According to PBEsol, CdSc2SiN4 [I-42m, tetragonal] (at 10 GPa) (remark: without LO-TO splitting) has a maximum zone-center phonon frequency (no LO-TO splitting) of 823 cm⁻¹.

According to HSE06+D3, C3ClN [P21/m] (remark: without LO-TO splitting) has a maximum zone-center phonon frequency (no LO-TO splitting) of 2397 cm⁻¹.

According to r²SCAN, ordered Ba0.2Ca0.8Te [C2/m, monoclinic] (remark: without LO-TO splitting) has a maximum zone-center phonon frequency (no LO-TO splitting) of 194 cm⁻¹.

At the MACE-MPA-0 (machine-learned potential) level, Mg5CdPt4Au2 [I4/mmm] (remark: without LO-TO splitting) shows a maximum zone-center phonon frequency (no LO-TO splitting) of 284 cm⁻¹.

At the PET-OMat-S (machine-learned potential) level, RuCu7 [Fm-3m] (remark: without LO-TO splitting) shows a maximum zone-center phonon frequency (no LO-TO splitting) of 263 cm⁻¹.

At the SevenNet-l3i5+D3(BJ) (machine-learned potential) level, As2Se3 [P-3m1] (+1.6% biaxial strain in the (0001) plane) (remark: without LO-TO splitting) shows a maximum zone-center phonon frequency (no LO-TO splitting) of 259 cm⁻¹.

At the r2SCAN+D3(BJ)-ATM level, ilmenite-type ZnTiO3 [R-3] (+2.25% uniaxial strain along [0001], other dimensions held) (remark: without LO-TO splitting) shows a maximum zone-center phonon frequency (no LO-TO splitting) of 698 cm⁻¹.

At the PET-MAD-S 1.6 (machine-learned potential) level, In5GaP5Sb [Pmm2] (remark: without LO-TO splitting) shows a maximum zone-center phonon frequency (no LO-TO splitting) of 338 cm⁻¹.

At the Hartree-Fock level, Cs2LiMoF6 [Fm-3m, cubic] (remark: without LO-TO splitting) shows a maximum zone-center phonon frequency (no LO-TO splitting) of 491 cm⁻¹.

At the PBEsol level, stannite Cu2ZnGeSe4 [I-42m, tetragonal] (-2% biaxial strain in the (001) plane) (remark: without LO-TO splitting) shows a maximum zone-center phonon frequency (no LO-TO splitting) of 267 cm⁻¹.

According to rVV10, 2H beta-GaSe (-1.5% uniaxial strain along [1-100]) (remark: without LO-TO splitting) has a maximum zone-center phonon frequency (no LO-TO splitting) of 290 cm⁻¹. When unstrained GaSe (hexagonal layered (beta), P63/mmc) is measured, the highest zone-centre phonon is 306.4 cm⁻¹ (single crystal, Raman scattering).

According to PBEsol, In3Al2N2As3 [R3m] (remark: without LO-TO splitting) has a maximum zone-center phonon frequency (no LO-TO splitting) of 679 cm⁻¹.

At the HSE06 level, ordered Ge0.5Si2.5C [Amm2, orthorhombic] (remark: without LO-TO splitting) shows a maximum zone-center phonon frequency (no LO-TO splitting) of 654 cm⁻¹.

At the PBEsol level, Na2N3I [P4/mbm, tetragonal] (remark: without LO-TO splitting) shows a maximum zone-center phonon frequency (no LO-TO splitting) of 2202 cm⁻¹.

At the SevenNet-l3i5 (machine-learned potential) level, CaCuF6 [R-3] (+0.8% biaxial strain in the (0001) plane) (remark: without LO-TO splitting) shows a maximum zone-center phonon frequency (no LO-TO splitting) of 478 cm⁻¹.

According to PET-OMat-S (machine-learned potential), YRh3Al2 [P6/mmm] (remark: without LO-TO splitting) has a maximum zone-center phonon frequency (no LO-TO splitting) of 404 cm⁻¹.

At the PET-OMat-S (machine-learned potential) level, Sc2ZrGaC [P4/mmm, tetragonal] (on the lattice of Sc2TiGaC) (remark: without LO-TO splitting) shows a maximum zone-center phonon frequency (no LO-TO splitting) of 768 cm⁻¹.

According to PBEsol, YFeB2O6 [R-3, rhombohedral] (remark: not the ground state; without LO-TO splitting) has a maximum zone-center phonon frequency (no LO-TO splitting) of 1211 cm⁻¹.

At the PBEsol level, Nb3Co2Al3 [P-62m, hexagonal] (remark: without LO-TO splitting) shows a maximum zone-center phonon frequency (no LO-TO splitting) of 334 cm⁻¹.

At the PET-OMAD-S (machine-learned potential) level, Hf2Zr2CN3 [Pmmm, orthorhombic] (remark: without LO-TO splitting) shows a maximum zone-center phonon frequency (no LO-TO splitting) of 615 cm⁻¹.

According to rVV10, ordered Sb2Se0.5S0.5 [P-1, triclinic] (remark: without LO-TO splitting) has a maximum zone-center phonon frequency (no LO-TO splitting) of 281 cm⁻¹.

At the r²SCAN level, AuAlS2 [P2/c, monoclinic] (+2.25% uniaxial strain along [001], other dimensions held) (remark: without LO-TO splitting) shows a maximum zone-center phonon frequency (no LO-TO splitting) of 428 cm⁻¹.

According to PBEsol, SrPb5S6 [C2/m] (remark: without LO-TO splitting) has a maximum zone-center phonon frequency (no LO-TO splitting) of 235 cm⁻¹.

According to PBEsol, CoNi3Pd2 [P3m1, trigonal] (on the lattice of CoNi3Cu2) (remark: without LO-TO splitting) has a maximum zone-center phonon frequency (no LO-TO splitting) of 368 cm⁻¹.